HSE run on chalcopyrite-type zinc silicon phosphide, platinum-for-silicon substitution (Pt_Si), on 1 of 10 sublattice sites finished: theoretical maximum gap around the Fermi energy = 0.875 eV, theoretical gap between the highest occupied and lowest unoccupied levels = 0.534 eV; vs experiment: undoped ZnSiP2 (chalcopyrite, I-42d): band gap 2.1 eV
DD-r2SCANH run on MgZnS2 (I-42d), neutral magnesium-on-zinc antisite defect (Mg_Zn), 32-atom supercell finished: theoretical maximum gap around the Fermi energy = 4.876 eV, theoretical gap between the highest occupied and lowest unoccupied levels = 4.876 eV
DD-r2SCANH run on Cs2LiCrI6 (P-3m1), neutral cesium vacancy (V_Cs), 30-atom supercell (remark: doubtful: the k-mesh, or the interpolation on it, may be too coarse) finished: theoretical maximum gap around the Fermi energy = 1.920 eV
HSE run on Gd2Si2O7 (C2/m), neutral O vacancy (site 1 of 3), 33-atom cell finished: theoretical maximum gap around the Fermi energy = 5.246 eV, theoretical gap between the highest occupied and lowest unoccupied levels = 5.246 eV, total spin magnetic moment of the cell = 42 μB, maximum site-projected spin moment = 6.931 μB
r²SCAN run on Ba2LaRuO6 (P-1), cobalt-for-ruthenium substitution (Co_Ru), on 1 of 4 sublattice sites (remark: not the ground state) finished: theoretical maximum gap around the Fermi energy = 0.495 eV, theoretical gap between the highest occupied and lowest unoccupied levels = 0.154 eV
B1WC run on Ca3Mg2Cu2P4 (P-3m1) finished: theoretical maximum gap around the Fermi energy = 1.140 eV, theoretical gap between the highest occupied and lowest unoccupied levels = 1.140 eV
HSE run on In4GaAlN6 (R3), germanium-for-indium substitution (Ge_In) (site 2 of 2), on 1 of 8 sublattice sites finished: theoretical maximum gap around the Fermi energy = 1.089 eV, theoretical gap between the highest occupied and lowest unoccupied levels = 0.000 eV
B3PW91 run on YWN3 (Cmcm), neutral tungsten interstitial (W_i), 30-atom supercell (remark: doubtful) finished: theoretical maximum gap around the Fermi energy = 1.400 eV
BEEF-vdW run on Pb8S4Se3Te (P-1), neutral lead vacancy (V_Pb) (site 2 of 4), 32-atom supercell finished: theoretical maximum gap around the Fermi energy = 0.741 eV, theoretical gap between the highest occupied and lowest unoccupied levels = 0.000 eV
HSE run on tetragonal scheelite bismuth vanadate, niobium-for-vanadium substitution (Nb_V), on 1 of 4 sublattice sites finished: theoretical maximum gap around the Fermi energy = 3.307 eV, theoretical gap between the highest occupied and lowest unoccupied levels = 3.307 eV
DFT-LDA run on GaAl3N4 (Cc), neutral gallium-on-aluminum antisite defect (Ga_Al) (site 3 of 3), 32-atom supercell finished: theoretical maximum gap around the Fermi energy = 3.216 eV, theoretical gap between the highest occupied and lowest unoccupied levels = 3.216 eV; vs experiment: Al0.75Ga0.25N (alloy, wurtzite, P63mc): band gap 5.25 eV (film, 300 K, deep-UV photoluminescence)
optB88-vdW run on WMoSe2Te2 (P-3m1), V substituting for W, 1 in 6 finished: theoretical maximum gap around the Fermi energy = 0.277 eV, theoretical gap between the highest occupied and lowest unoccupied levels = 0.000 eV